RPBE gives TaNbN [No. 1] (remark: doubtful: it includes the strain energy of another functional's geometry) a formation energy referenced to the P3̄1m phases of Nb₂N and Ta₂N of -5.034 meV atom⁻¹.
HSE predicts that the I_Se defect (site 3 of 5) in W₄Se₅Te₃ [No. 156] (20% I) (remark: doubtful) has a net spin magnetization integrated over the cell of 0.040 μ_B and a largest atomic spin magnetic moment of 0.030 μ_B.
TPSS gives TiMo₂IrO₈ [No. 10] a density of states N(E) averaged over approximately EF ± 0.4 eV of 0.344 states/eV per atom, a degree of spin polarisation around EF of 67.55 % and a largest atomic spin magnetic moment of 1.308 μ_B.
PBE+D3(BJ) gives As substituting for Te (4-fold site) in NaAlTe2 [Amm2] (1 in 18) a length of lattice vector a of 3.851 angstrom, a b lattice parameter of 3.781 angstrom, a length of lattice vector c of 14.92 angstrom, a doped-site bond distance d_avg, averaged over the 4 nearest neighbours of 2.592 angstrom and a per-atom volume change ΔV/V0 of -1.587 %.
HSE06@PBE gives an ultrathin sheet of Ga₂SeS [No. 160] (3 layers) (remark: doubtful) a CBM depth below vacuum of 4.18 eV.
GGA-PBE gives the (100) surface of CoNiCu [I4mm] (6.2 Å film) (remark: doubtful: it includes the strain energy of another functional's geometry) a surface formation energy of 2.08 J m⁻².
optB88-vdW predicts that an Al₃PAs₂(112̄0) slab [No. 156] (6.0 Å film) has a CBM depth below vacuum of 5.19 eV.
GGA-PBEsol predicts that Ru₄Cu₃Ag [No. 166] has a volume per atom of 13.2 A^3/atom.
MACE-MPA-0+D3(BJ) (machine-learned potential) predicts that an ultrathin sheet of Y₂Bi₂Se₃Te₃ [No. 8] (2 layers) has a cleaving energy of 0.46 J m⁻².
PET-OMAD-S (machine-learned potential) gives a CuBiOTe(100) slab [No. 129] (6.0 Å film) a surface formation energy of 0.49 J m⁻².
GGA-PBEsol predicts that the Fe_Ga defect (next to 2 As and 2 Sb) in Ga₃As₂Sb [No. 44] (6.67% Fe) has a length of lattice vector a of 4.045 angstrom, a b lattice parameter of 12.36 angstrom, a length of lattice vector c of 5.880 angstrom, a doped-site bond distance d_avg, averaged over the 4 nearest neighbours of 2.423 angstrom and a per-atom volume change ΔV/V0 of -1.113 %.
SevenNet-0 (machine-learned potential) predicts that a Mn₂Fe₃(100) slab [No. 12] (3.5 Å film) has a surface formation energy of 1.94 J m⁻².
SCAN predicts that Mg₆SbP₂As [No. 12] (remark: doubtful: it includes the strain energy of another functional's geometry) has a formation energy referenced to the R3̄m phases of Mg₆P₃As and Mg₆Sb₃As of 9.402 meV atom⁻¹.
GGA-PBE predicts that a w-BN(101̄0) slab (11.1 Å film) has a CBM depth below vacuum of 2.58 eV. As measured, BN (cubic, F-43m) has an electron affinity of -0.3 eV.
HSE06@PBE gives an ultrathin sheet of PdSeO₃ [No. 11] (2 layers) a theoretical electronic band gap of 2.53 eV. In the lab, PdSeO3 (P21/m) shows an optical gap of 2.71 eV (nanostructure, 2 layers, UV-vis absorption).
revTPSS gives the Bi_Si defect in NiSi₂ [No. 225] (1 in 16) a density of states N(E) averaged over approximately EF ± 0.4 eV of 0.323 states/eV per atom.
LDA gives the V_Mo⁰ defect in WMoO₄ [No. 187] (24-atom cell) a net spin magnetization integrated over the cell of 0.000 μ_B and a largest atomic spin magnetic moment of 0.000 μ_B.
HSE06@PBE predicts that an ultrathin sheet of InGaS₂ [No. 160] (4 layers) (remark: doubtful) has an ionization energy of 6.65 eV.
BLYP predicts that TiAl [No. 187] (remark: doubtful: it includes the strain energy of another functional's geometry) has an E_form of -0.25 eV/atom. Experiment gives TiAl (P4/mmm) a formation enthalpy of -72.81 kJ/mol.
LDA gives the Mo_Zr defect in Hf₃ZrN₄ [No. 221] (1 in 4) (remark: doubtful: it includes the strain energy of another functional's geometry) a substitutional energy of 3.05 eV.
GGA-PBEsol predicts that SiGe₃O₈ [No. 5] has a volume per atom of 14.7 A^3/atom.
r²SCAN gives the Sb_S defect (site 1 of 3) in wurtzstannite Ag₂ZnSnS₄ (1 in 16) a length of lattice vector a of 7.862 angstrom, a b lattice parameter of 7.219 angstrom, a length of lattice vector c of 6.625 angstrom, a doped-site bond distance d_avg, averaged over the 4 nearest neighbours of 2.706 angstrom and a per-atom volume change ΔV/V0 of 2.317 %.
r²SCAN gives the Cr_Fe defect in V₂MnFe [No. 123] (25% Cr) (remark: doubtful) a density of states N(E) averaged over approximately EF ± 0.4 eV of 0.520 states/eV per atom, a degree of spin polarisation around EF of 19.89 %, a net spin magnetization integrated over the cell of 2.734 μ_B and a largest atomic spin magnetic moment of 2.801 μ_B.
GGA-PBEsol predicts that α-Ti [No. 194] has a volume per atom of 16.7 A^3/atom. Measurements on it find a volume of 17.64 Å³/atom (diffraction).
CHGNet 0.3.0 (machine-learned potential) predicts that MoW₃O₁₂ [No. 229] has a Debye temperature (elastic) of 534.4 K.
GGA-PBEsol gives the (110) surface of rock-salt LiCl [Fm-3m] (19.7 Å film) a surface formation energy of 0.37 J m⁻².
LDA gives an InAs(110) slab (8.8 Å film) an ionization energy of 5.01 eV. In the lab, it shows an ionisation energy of 5.42 eV ((110) face).
HSE06@PBE predicts that a K₂PtC₂(112̄0) slab [No. 164] (10.4 Å film) has a CBM depth below vacuum of 1.53 eV.
GGA-PBEsol gives GeCSi2O8 [C2] (remark: doubtful: it includes the strain energy of another functional's geometry) a formation energy referenced to the C2221 phases of GeSiO₄ and CSiO₄ of 19.12 meV atom⁻¹.
HSE gives SnGe₂N₄ [No. 11] a theoretical maximum bandgap in the neighbourhood of the Fermi energy of 2.602 eV and a theoretical E_gap (HOMO-LUMO) of 2.602 eV.
HSE gives a sheet of Sb2SSeTe a theoretical maximum bandgap in the neighbourhood of the Fermi energy of 1.370 eV and a theoretical E_gap (HOMO-LUMO) of 1.370 eV.
GGA-PBE predicts that a Hf₄N₃(112̄0) slab [No. 160] (8.0 Å film) has a work function Φ of 3.54 eV.